DFT results

formula  space group  system  method  remark  result  experiment
GeC  No. 166  -  PET-OMat-S (machine-learned potential)  -  volume 12.6 Å³ per atom  -
WSiC2  P3m1  -  DFT-PBEsol  -  density of states within about 0.4 eV of the Fermi level 0.412 states/eV per atom  -
In2GaSb3  Imm2  -  DFT-r2SCAN  -  volume 33.0 Å³ per atom  -
ZrTiO4  Pc  +5.4% shear strain between [001] and [010]  DFT-PBEsol  -  energy relative to the unstrained cell 7.807 meV/atom; shear stress 4.234 GPa  -
InGa2BP4  No. 156  P3m1 order with 20% unlike pairs  DFT-PBE  -  lattice constant a 3.789 Å; lattice constant c 12.74 Å; density 4.078 g/cm³; mean distance to the nearest neighbour 2.264 Å  -
ordered Hf0.25Zr0.25Ti0.5O2  No. 21  +2% biaxial strain in the (100) plane, other dimensions held  DFT-PBE  doubtful  mean electron effective mass 0.87 electron masses  -
ordered SnZr0.5Ti0.5O3  No. 25  -3% uniaxial strain along [010]  DFT-r2SCAN  doubtful  mean electron effective mass 1.55 electron masses  -
B1 LiCl  -  -  MS2  -  volume 16.4 Å³ per atom  volume 17.00 Å³/atom (diffraction)
GaS  -  sheet, +3.6% biaxial strain in its plane  r2SCAN+SOC  -  energy relative to the unstrained cell 23.83 meV/atom; mean in-plane stress, positive in tension 3.485 N/m  -
Cs2PbF6  Fm-3m  on the lattice of Cs2GeF6  PET-MAD-S 1.6 (machine-learned potential)  -  bulk modulus 23 GPa  -
CsLaTi2S6  P-6m2  at 3 GPa  DFT-PBEsol  -  change in volume -4.535 %  -
ZnCl2  No. 166  -  rVV10  -  bulk modulus 28 GPa  ZnCl2 (phase not stated): bulk modulus 15.1 GPa (low-pressure phase)